Calculated properties

AlFeLa2O6 (R-3, No. 148) by DFT-PBEsol => mass per unit volume 6.651 g/cm³, ⟨d_NN⟩ 2.013 angstrom, lattice parameter a 5.472 angstrom, cell parameter along the c axis 13.19 angstrom, mean distance d_avg of the 6 nearest atoms from the Fe site 2.003 angstrom
ordered Hf0.25Ti0.75O2 (C2/m, No. 12), uniaxial [001] strain of +0.8% by PET-OMat-S (machine-learned potential) => E_strain 0.322 meV/atom, uniaxial stress σ (positive in tension) 1.203 GPa
NZr (P63/mmc, No. 194) by DFT (LDA) (remark: doubtful) => Fermi velocity averaged over the Fermi surface 4.832 10⁵ m/s
FeMnNi5Pt (Immm, No. 71), uniaxial [001] strain of +1% by DFT-PBEsol => average volume per atom 11.5 Å3/atom
Co2CuNi (Pmm2, No. 25), (001) in-plane biaxial strain of -2.4% by DFT-PBEsol => calculated bandgap energy 0.00 eV
Ru, (0001) biaxial strain, ε_∥ = +2.25%, ε_⊥ = 0 by PET-MAD-S 1.6 (machine-learned potential) => E_strain 24.98 meV/atom, mean in-plane stress (negative in compression) 12.59 GPa
ordered Cd0.75Zn0.25Te0.5Se0.5 (Amm2, No. 38), uniaxial [001] strain of -1.2% by DFT-PBEsol => average volume per atom 29.5 Å3/atom
cubic CsF3Pb by DFT-PBEsol => bulk modulus B 45 GPa
YCo5 (P6/mmm), -1.5% biaxial strain in the (10-10) plane by DFT-PBE => DOS near E_F (about ±0.2 eV) 1.580 states/eV per atom, spin polarisation in the vicinity of the Fermi level -78.65 %, highest spin moment of any atom 1.517 μ_B, E_strain 4.578 meV/atom, mean in-plane stress (negative in compression) -3.620 GPa [experiment: unstrained YCo5 (P6/mmm): ordered moment = 1.72 μB (for Co, polarized neutron diffraction)]
NbS5Ta (P1, No. 1) by MACE-MPA-0+D3(BJ) (machine-learned potential) (remark: without LO-TO splitting) => maximum zone-center phonon frequency (no LO-TO splitting) 407 cm⁻¹
L12 Fe3Ga, uniaxial [001] strain of -2.4% by WC (remark: without LO-TO splitting) => maximum zone-center phonon frequency (no LO-TO splitting) 313 cm⁻¹
B4V3 (Immm, No. 71), (010) in-plane biaxial strain of -2% by DFT-PBEsol => DOS near E_F (about ±0.2 eV) 0.401 states/eV per atom, E_strain 14.99 meV/atom, mean in-plane stress (negative in compression) -14.60 GPa